DFT results

SiC (space group P-6m2) by non-SCC DFTB (tight binding) -> volume per atom 11.6 Å³/atom [experiment: SiC (51-layer polytype, R3m): volume = 10.34 Å³/atom (diffraction)]
half-Heusler NbRuSb by r²SCAN -> volume per atom 19.5 Å³/atom
rutile-type ZrO2 (space group P42/mnm), +0.5% biaxial strain in the (001) plane by MACE-MPA-0+D3(BJ) (machine-learned potential) -> volume per atom 13.2 Å³/atom [experiment: unstrained ZrO2 (P21/c): volume = 11.70 Å³/atom (diffraction)]
ScGe2SbS5 (space group P3m1, trigonal) by rVV10 -> volume per atom 22.2 Å³/atom
ZrN (space group Fm-3m, cubic), at 10 GPa by revPBE -> volume per atom 11.7 Å³/atom [experiment: ZrN (Fm-3m) at ambient pressure: volume = 11.99 Å³/atom (diffraction)]
Mg10GeBi (space group C2), at 4.5 GPa by MACE-MPA-0 (machine-learned potential) -> volume per atom 21.0 Å³/atom
In3GaBi4 (space group P-43m) by LDA -> volume per atom 35.2 Å³/atom
ZrTiS2Se2 (space group P3m1, trigonal) by MACE-MPA-0+D3(BJ) (machine-learned potential) -> volume per atom 21.6 Å³/atom
Cs2CaSnBr6 (space group P4/mmm, tetragonal), at 2 GPa by SevenNet-l3i5 (machine-learned potential) -> volume per atom 36.7 Å³/atom
AgCuTa2S6 (space group Cmmm, orthorhombic) by optB88-vdW -> volume per atom 19.9 Å³/atom
Al3As2Sb (space group Imm2), +2% biaxial strain in the (001) plane by SevenNet-l3i5 (machine-learned potential) -> volume per atom 26.5 Å³/atom
LaRh3 (space group R-3m, rhombohedral), -1% uniaxial strain along [11-20] by PBEsol -> volume per atom 17.6 Å³/atom [experiment: unstrained LaRh3 (R-3m): volume = 18.06 Å³/atom (diffraction)]
GaInN2 (space group P4/mmm), at 3 GPa by SevenNet-l3i5 (machine-learned potential) -> volume per atom 11.5 Å³/atom
EuFe2Pt4Ga6 (space group Immm) by PBE+U -> volume per atom 16.4 Å³/atom
α-Ti (space group P63/mmc) by MACE-MPA-0 (machine-learned potential) -> volume per atom 17.3 Å³/atom [experiment: volume = 17.64 Å³/atom (diffraction)]
MnFePt6 (space group P4/mmm), -1.6% biaxial strain in the (100) plane by PBEsol -> volume per atom 14.2 Å³/atom
Ge3As4 (space group I-43d, cubic) by PBEsol -> volume per atom 22.1 Å³/atom
CaSrF4 (space group R-3m) by PW91 -> volume per atom 15.3 Å³/atom
AsP3 (space group Cm, monoclinic) by rVV10 -> volume per atom 21.5 Å³/atom
CdHg5S6 (space group Pm, monoclinic), -1.5% biaxial strain in the (001) plane by PET-OMat-S (machine-learned potential) -> volume per atom 26.4 Å³/atom
rutile TiO2, at 7.5 GPa by Buckingham (force field) -> volume per atom 9.8 Å³/atom [experiment: TiO2 (P42/mnm) at ambient pressure: volume = 10.39 Å³/atom (300 K, diffraction)]
TiN by CHGNet 0.3.0 (machine-learned potential) -> volume per atom 9.6 Å³/atom [experiment: volume = 9.51 Å³/atom (diffraction)]
GaAl7As8 (space group P-4m2), +2% biaxial strain in the (001) plane by r²SCAN -> volume per atom 23.3 Å³/atom
Hg2Mg4Se5Te (space group P3m1, trigonal) by SevenNet-l3i5 (machine-learned potential) -> volume per atom 29.4 Å³/atom
YNbPtZn (space group Pm, monoclinic), -0.5% biaxial strain in the (001) plane by CHGNet 0.3.0 (machine-learned potential) (remark: doubtful: it relaxed to a cell whose proportions differ from the given one's by over 8%) -> volume per atom 19.7 Å³/atom
tetragonal PbTiO3 (space group P4mm), -0.75% uniaxial strain along [110] by PET-OMat-S+D3(BJ) (machine-learned potential) (remark: doubtful: it relaxed to a cell whose proportions differ from the given one's by over 8%) -> volume per atom 13.0 Å³/atom [experiment: unstrained PbTiO3 (P4mm): volume = 12.68 Å³/atom (298 K, diffraction)]
3R-MoS2 (space group R3m, rhombohedral), +1% uniaxial strain along [0001] by PET-OMat-S+D3(BJ) (machine-learned potential) -> volume per atom 17.6 Å³/atom [experiment: unstrained MoS2 (R3m): volume = 17.73 Å³/atom (diffraction)]
ordered Sn0.5Ge0.5S (space group R-3m, rhombohedral) by PBE -> volume per atom 22.5 Å³/atom
Cs2SiCl3I3 (space group R3m) by PBE -> volume per atom 40.7 Å³/atom
hexagonal CdTe (space group P63mc, hexagonal) by SevenNet-l3i5 (machine-learned potential) -> volume per atom 36.4 Å³/atom [experiment: CdTe (F-43m): volume = 34.01 Å³/atom (diffraction)]
alpha-Ge3N4, -0.8% biaxial strain in the (0001) plane by PBE -> volume per atom 12.6 Å³/atom
BaTi2Sb2S (space group P4/mmm, tetragonal) by PET-OMat-S (machine-learned potential) -> volume per atom 24.8 Å³/atom